Q: What does r²SCAN+rVV10 give for SnTi2S2Se4 (P3m1)?
A: The volume is 22.6 Å³ per atom.

Q: What does HISS+SOC give for PtRhNiAl3 (P4mm) (+2.4% uniaxial strain along [110])?
A: The volume is 13.1 Å³ per atom.

Q: What does PET-OMat-S (machine-learned potential) give for Zn2LaAuTe4 (P2/m)?
A: The volume is 28.1 Å³ per atom.

Q: What does r²SCAN0 give for Cs4K2SbP (P-6m2)?
A: The volume is 46.2 Å³ per atom.

Task: estimate the PBEsol result for RuIrCu2Al2 (Fmm2).
Answer: volume 13.4 Å³ per atom

Experimentally, SrCrF6 (R-3m) has a volume of 12.52 Å³/atom (diffraction).
Task: estimate the SCAN+rVV10 result for SrCrF6 (Fm-3m).
Answer: volume 18.8 Å³ per atom

Measurements on Ta (P-421m) find a volume of 18.34 Å³/atom (diffraction).
Q: What does PBEsol give for hcp elemental tantalum?
A: The volume is 18.1 Å³ per atom.

Q: What does PET-OMat-S (machine-learned potential) give for Ta4Pd (I4/m) (at 5 GPa)?
A: The volume is 17.2 Å³ per atom.

When C17H22O5S (P1) at ambient pressure is measured, the volume is 9.11 Å³/atom (100 K, diffraction).
Task: estimate the HSE06+D3(BJ) result for C17H22O5S (P1) (at 6 GPa) (remark: doubtful: the cell isn't fully relaxed).
Answer: volume 7.1 Å³ per atom

Task: estimate the r²SCAN result for NaBaAgHfS4 (P-42_1m).
Answer: volume 25.8 Å³ per atom

Task: estimate the GFN1-xTB (tight binding) result for Ru8Cu (I4/mmm).
Answer: volume 14.1 Å³ per atom

Q: What does BEEF-vdW give for Na2CuBr4 (Cmmm)?
A: The volume is 29.0 Å³ per atom.

Task: estimate the EAM (force field) result for FeCo3Pd3 (Imm2) (at 8 GPa).
Answer: volume 12.4 Å³ per atom

Q: What does HSE03 give for Ba2Au2Zn (C2/m) (+0.8% isotropic strain within the (001) plane)?
A: The volume is 31.5 Å³ per atom.

When PbZrO3 (Amm2) is measured, the volume is 14.36 Å³/atom (diffraction).
Q: What does HSE06 give for lead zirconium oxide (Amm2)?
A: The volume is 14.6 Å³ per atom.

Q: What does PBEsol give for NiAg2CuIn2 (P3m1) (-3% isotropic strain within the (0001) plane)?
A: The volume is 15.6 Å³ per atom.

Task: estimate the PBEsol result for PbMgSe2 (P4/mmm).
Answer: volume 22.6 Å³ per atom

Task: estimate the r²SCAN+D3(BJ) result for HfTa2S2Se4 (P3m1).
Answer: volume 22.7 Å³ per atom

Q: What does PET-OMAD-S (machine-learned potential) give for ordered Mg0.8Zn0.2Te (R3m)?
A: The volume is 32.2 Å³ per atom.

Task: estimate the r²SCAN+D3(BJ) result for Sb2STe2 (P2/m) (under uniaxial strain of +1% in the [010] direction).
Answer: volume 30.1 Å³ per atom

Task: estimate the PBEsol result for BaPbNCl (Pmm2) (at 1.5 GPa).
Answer: volume 25.3 Å³ per atom

Task: estimate the PET-OMat-S (machine-learned potential) result for BaWAs3 (C2/m).
Answer: volume 29.5 Å³ per atom

Q: What does PBEsol give for magnesium tin nitride (Cm)?
A: The volume is 14.0 Å³ per atom.

In experiments on Mg2Si (Fm-3m) at ambient pressure, the volume is 21.22 Å³/atom (diffraction).
Task: estimate the r²SCAN result for dimagnesium silicide (Pnma) (at 4 GPa).
Answer: volume 18.3 Å³ per atom

Q: What does r²SCAN give for HfNb3Pt4Si4 (Pm)?
A: The volume is 15.4 Å³ per atom.

Task: estimate the PET-OMat-S (machine-learned potential) result for Zr4TaN4 (I4/m) (+1% isotropic strain within the (001) plane).
Answer: volume 13.3 Å³ per atom

Q: What does HSE06 give for Ti2Pt3 (Cmcm)?
A: The volume is 15.5 Å³ per atom.

In the lab, HfSiO4 (I41/amd) shows a volume of 10.73 Å³/atom (diffraction).
Task: estimate the r²SCAN result for hafnium(IV) silicate (P-4m2).
Answer: volume 10.1 Å³ per atom

Experimentally, unstrained LuVO4 (I41/amd) has a volume of 12.80 Å³/atom (298 K, diffraction).
Task: estimate the r²SCAN result for zircon-type lutetium vanadate (-3% isotropic strain within the (001) plane).
Answer: volume 12.3 Å³ per atom

Task: estimate the PBEsol result for ZrMnGe (I4/mmm) (under uniaxial strain of +2.25% in the [001] direction).
Answer: volume 16.1 Å³ per atom

Task: estimate the r²SCAN result for Y4Co3Zn (Pmm2) (remark: doubtful: it relaxed to a cell whose proportions differ from the given one's by over 8%).
Answer: volume 21.7 Å³ per atom

Q: What does SevenNet-0 (machine-learned potential) give for RbKSrCr2O8 (R3m) (+1.5% isotropic strain within the (0001) plane)?
A: The volume is 16.8 Å³ per atom.